According to HSE06@PBE, a two-dimensional (2D) nanosheet of MgCd2Cl6 (space group P-31m, #162) (number of layers: 2) has a calculated energy gap of 5.34 eV.
According to PBE, the (11-20) surface of BaHfSbBi (space group R3m, #160) (slab thickness = 6.6 Å) has a calculated energy gap of 0.00 eV.
In experiments on BiSI (Pnma), the optical gap is 1.58 eV (light polarised E perpendicular to c). According to HSE06+D3(BJ), demicheleite-(I) (BiSI) (space group Pnma) has a calculated energy gap of 2.58 eV.
As measured, CdTe (P63mc) has a band gap of 1.47 eV (film, UV-Vis absorption). According to HSE06@PBE, the (10-10) surface of hexagonal cadmium telluride (slab thickness = 7.9 Å) has a calculated energy gap of 2.10 eV.
According to PBEsol, the (001) surface of TiMoSi4 (space group P2/c) (11.8 Å film) has a calculated energy gap of 0.00 eV.
According to RPBE, CoIr2 (space group P-3m1, #164) has a calculated energy gap of 0.00 eV.
At the rSCAN level, the (0001) surface of hexagonal-diamond Ge (space group P63/mmc) (16.5 Å film, hydrogen-capped) shows a calculated energy gap of 0.28 eV.
According to revPBE, Ti2VC2N (space group I4mm, #107) has a calculated energy gap of 0.00 eV.
At the AM05 level, ordered AlAs0.75P0.25 (space group P-43m, #215) shows a calculated energy gap of 1.35 eV.
According to WC, Sc3BiO4S2 (space group Amm2, #38) has a calculated energy gap of 1.59 eV.
In experiments on TiO2 (Pbcn), the optical gap is 3.18 eV (nanostructure, roughly, taken as an indirect gap, at an unstated temperature, by EELS and diffuse reflectance, on a nanocrystalline powder). At the HSE06 level, titanium dioxide-II shows a calculated energy gap of 4.11 eV.
At the HSE06@PBE level, a sheet of Hf2SnS6 (space group C2/m) (2 layers) shows a calculated energy gap of 1.93 eV.
At the HSE06@PBE level, a two-dimensional (2D) nanosheet of Al2PCl (space group Pmn2_1, #31) (number of layers: 2) shows a calculated energy gap of 1.25 eV.
At the PBEsol level, GaBP2 (space group P3m1) shows a calculated energy gap of 0.24 eV.
At the PBE level, Y2GaAlN4 (space group Cm, #8) shows a calculated energy gap of 1.35 eV.
In the lab, HGaO2 (Pnma) shows a band gap of 4.9 eV (nanostructure, UV-vis absorption). At the HSE06@PBE level, the (010) surface of diaspore-type HGaO2 (slab thickness = 7.4 Å) shows a calculated energy gap of 4.31 eV.